| compound | symmetry | case | method | volume [Å3/atom] | experiment |
|---|---|---|---|---|---|
| InAl4NP4 | R3m | - | GFN1-xTB (tight binding) | 20.8 | - |
| ZnO2 | Pa-3 | - | PET-MAD-S 1.6+D3(BJ) (machine-learned potential) | 9.6 | - |
| Rb3KCa2Pb2 | Pm | - | PBEsol | 49.4 | - |
| trilead tetraoxide | P42/mbc | - | r²SCAN | 18.8 | volume 18.20 Å³/atom (293 K, diffraction) |
| zinc(II) chloride | R-3m | - | optB88-vdW | 21.8 | ZnCl2 (P21/c): volume 25.10 Å³/atom (diffraction) |
| Cd4MgHgBe2Te8 | Imm2 | - | PET-OMat-S (machine-learned potential) | 32.4 | - |
| HgInTeI | P3m1 | - | HSE06+D3 | 37.4 | - |
| Ni2AgCu2Al5 | C2/m | -1.2% biaxial strain parallel to (010) | r²SCAN | 13.7 | - |